First-principles data

According to PBEsol, Zn6SSe5 [P3m1] has a unit-cell parameter a of 3.944 Å and a cell parameter along the c axis of 19.44 Å.
According to PBEsol, the (100) surface of ZrTiSi2 [P21/m] (10.3 Å film) has a work function of 3.65 eV.
At the PBE level, CaMgTe4 [P2_1/c, No. 14] (remark: doubtful: it includes the strain energy of another functional's geometry) shows a ΔEf of -0.79 eV/atom.
According to PBE, LiSbSn2O6 [R3] has a relative permittivity εr (electronic contribution, averaged over directions) of 5.391 and a n_avg (long-wavelength limit, mean over directions) of 2.322.
According to PBE, HfNbCN [P4/mmm, No. 123] has an atomic volume of 11.5 Å^3/atom.
According to PBE, Hg on the Ag site (Hg_Ag) in YAgO2 [P6_3/mmc, No. 194] (under +1.2% of biaxial strain in the (0001) plane (on the ordered crystal's own axes), 1 in 8) has a total magnetization of the cell of 1 μ_B and a largest local spin magnetic moment μ_spin of 0.252 μ_B.
According to PET-OMat-S (machine-learned potential), Al3GaPAs3 [Pm, No. 6] has a ΔEf of -0.47 eV/atom.
At the BLYP level, the (11-20) ScInO3 surface [R3c, No. 161] (5.4 Å film) shows an ionization potential of 6.15 eV.
According to PBEsol, a film with its surfaces parallel to the (0001) planes of Pb3Sn (about 11 Å thick) has a unit-cell parameter a of 6.977 Å, a mean nearest-neighbour distance of 3.280 Å and a distance between the outermost atomic planes of 8.283 Å.
According to PBE, TiS [P6_3/mmc, No. 194] has a unit-cell parameter a of 3.259 Å, a cell parameter along the c axis of 6.465 Å, a mass density of 4.464 g/cc, a mean nearest-neighbour distance of 2.480 Å and a minimum distance between any two atoms of 2.480 Å. Measurements on it find a = 3.305, c = 6.36 Å and a density of 4.46 g/cm³ (hexagonal, theoretical density).
According to PBE, Al5PAs4 [I-4, No. 82] has a directionally averaged hole effective mass (harmonic mean) of 0.264 mₑ.
According to LDA, the (11-20) CdHgSSe surface [P3m1, No. 156] (6.3 Å film) has an electron affinity χ of 4.52 eV.
At the PBEsol level, a (110) film of AlAs (about 8 Å thick, with N for the outermost As) shows a work function of 4.87 eV.
At the r2SCAN level, Se on the P site (Se_P) in MoP [P3m1, No. 156] (1 in 18) shows an average DOS within approximately ±0.4 eV of the Fermi level of 0.383 states/eV per atom.
According to PET-MAD-S 1.6 (machine-learned potential), B2 LaMg [Pm-3m, No. 221] has an aggregate compressional wave velocity VP of 3.584 km/s, an isotropic aggregate VS of 1.951 km/s and a Debye temperature ΘD from the average sound velocity of 205.0 K.
At the PBE level, a neutral missing N atom (v_N) (next to 6 Ti) in ZrTiN2 [R-3m, No. 166] (32-atom cell) shows an average displacement of first-nearest-neighbor atoms away from the defect site of 0.098 Å and a largest displacement magnitude among host-lattice atoms of 0.098 Å.
At the PBE+D3(BJ) level, P on the Se site (P_Se) (site 1 of 2) in Ga4TeSe2S [P3m1, No. 156] (1 in 8) (remark: doubtful) shows a total magnetization of the cell of 0.333 μ_B and a largest local spin magnetic moment μ_spin of 0.032 μ_B.
According to PBEsol, the (11-20) PbGe surface [P3m1, No. 156] (5.8 Å film) has an average DOS within approximately ±0.2 eV of the Fermi level of 0.269 states/eV per atom.
At the PBEsol level, Ti on the Nb site (Ti_Nb) (site 2 of 2) in TaNb3P4 [C2, No. 5] (1 in 12) (remark: doubtful) shows a theoretical energy gap between occupied and unoccupied states of 0.000 eV.
According to PBEsol, Cd on the Ga site (Cd_Ga) in a sheet of GaS (1 in 18) has a total magnetization of the cell of 1 μ_B and a largest local spin magnetic moment μ_spin of 0.104 μ_B.
At the PBEsol level, the (1 1 0) cubic ScN surface (9.6 Å film) shows a theoretical band-gap energy of 0.32 eV. Experimentally, bulk ScN (Fm-3m) has a band gap of 0.9 eV.
According to LDA, a sheet of WSSe [R3m] (4 layers) (remark: doubtful) has a work function of 3.48 eV.
According to PBE+D3(BJ), an ultrathin sheet of InGaSeTe [R3m, No. 160] (2 layers) has a cleavage energy of 0.33 J/m².
At the PBE level, the (1 1 0) CaHF surface [F-43m, No. 216] (11.5 Å film) shows an electron affinity χ of 0.96 eV.